Calculated properties

[r2SCAN+DMFT at 600 K with U = 0 eV, J = 0 eV and a fixed double counting, paramagnetic, from the conductivity under 0.5 eV] CoV in Pm-3m, u: 0.0, j: 0.0, double counting: fixed, kelvin: 600, wavelength: 248: plasma energy of the conductivity under 0.5 eV by DMFT = 6.58 eV
[Meep, on r2SCAN] BiZrMg in P4/nmm: contrast of the mask's dense lines = 92.2 %, mask's difference in best focus between two pitches = 14.2 nm
[r2SCAN+U] MoLaO3 in Pnma, temperature: 300, grain: 50 (remark: without scattering by spins): lattice thermal conductivity in its best direction at 300 K by the Boltzmann equation in r2SCAN+U = 5.42 W/(m K), mean lattice thermal conductivity with one isotope of each element at 300 K by the Boltzmann equation in r2SCAN+U = 5.29 W/(m K), lattice thermal conductivity along a at 300 K by the Boltzmann equation in r2SCAN+U = 5.29 W/(m K), lattice thermal conductivity along b at 300 K by the Boltzmann equation in r2SCAN+U = 4.99 W/(m K), lattice thermal conductivity along c at 300 K by the Boltzmann equation in r2SCAN+U = 5.42 W/(m K)
[HSE06 hybrid DFT] monoclinic rubidium tantalate: calculated least direct gap = 5.25 eV
[r2SCAN meta-GGA] BiAu3Sr2 in Fmmm: width of the hyperbolic range of photon energy = 0.15 eV, chroma C* = 6, lightness L* = 73, redness a* = 6, yellowness b* = 2, least plasma energy over polarisations = 0.81 eV
[r2SCAN+rVV10] 2H-cadmium iodide in P-3m1: density = 5.65 g/cm³, energy above competing phases = -80 meV/atom, cohesive energy = 2.12 eV/atom; vs expt.: density = 5.67 g/cm³ (α (C6)), cohesive energy = 126 kcal/mol (CdI2 type)
[HSE06 hybrid DFT] AlMg2AgS4 in I-42m: calculated least direct gap = 3.73 eV, calculated band gap with spin-orbit coupling = 3.51 eV, density = 2.93 g/cm³, energy above competing phases = 2 meV/atom
[r2SCAN+rVV10] Be4CdTe5 in I-4m2: shear modulus = 32 GPa, Young's modulus = 81 GPa
[HSE06 hybrid DFT] Lu2MgS4 in Pnma: calculated least direct gap = 3.54 eV, calculated band gap with spin-orbit coupling = 3.50 eV, density = 5.06 g/cm³, energy above competing phases = 31 meV/atom
[r2SCAN meta-GGA] CuYCaAs2 in P6_3mc: magnetic moment = 0.00 μB per atom
[DD-r2SCANH with spin-orbit coupling] BaMgF4 (barium magnesium fluoride) in Cmc2_1: excess of the least direct gap over the band gap by DD-r2SCANH = 0.00 eV
[r2SCAN meta-GGA] DyNi6Si4 in P-6m2: density = 7.63 g/cm³, energy above competing phases = 2 meV/atom, states at Fermi level = 0.50 per eV per atom
[r2SCAN meta-GGA] rhombohedral perovskite praseodymium aluminate(11-20) surface: surface energy = 1.57 J/m²
[optB86b-vdW] Ta2Se in P4/nmm: volume = 18.9 Å³ per atom; vs expt.: volume = 18.67 Å³/atom (diffraction)
[optB86b-vdW] ZnY2Te in Cmcm: volume = 26.1 Å³ per atom
[a photodiode's simulation (drift-diffusion, with HSE06's gap and AMSET on r2SCAN's bands)] Sr2Si (distrontium silicide) in Pnma: photodiode bandwidth = 4.20 GHz, bandwidth-efficiency product = 4.20 GHz, saturation current density = 482.8 A/cm², quantum efficiency at 355 nm = 100 %
[linear response in r2SCAN] Cu2Ti3 in P4/nmm, spin-orbit: if heavy: electron-phonon coupling λ = 0.32
[r2SCAN meta-GGA] Ta2SrSb2O9(101) surface in I4/mmm (remark: perhaps lowered by a distortion): surface energy = 0.62 J/m²
[r2SCAN meta-GGA] Sr2Cu3O4Cl2 in I4/mmm: volume = 17.2 Å³ per atom; vs expt.: volume = 17.07 Å³/atom (diffraction)
[r2SCAN meta-GGA] Pt7Ba3B2 in R-3m: volume = 18.5 Å³ per atom
[Ziman's formula (on r2SCAN's electron-phonon coupling, with PBEsol's spin-orbit correction)] PdSbTe in P2_13, spin-orbit: if heavy: rise of the phonon-limited resistivity with temperature at 300 K in r2SCAN, with any correction for spin-orbit coupling = 0.348 % per K
[r2SCAN+U with independent particles and r2SCAN+U's gap, where absorption reaches 1 per μm] V4O7 (tetravanadium heptoxide) in P-1 (remark: by direct transitions alone, 0.21 eV above the indirect gap): photon energy at which absorption reaches 1 per μm = 0.49 eV
[r2SCAN meta-GGA] Ga3CoYGe(001) surface in I4mm, no spin: surface energy = 0.81 J/m²
[r2SCAN meta-GGA] TaRuO4 in C2/m, no spin: volume = 11.2 Å³ per atom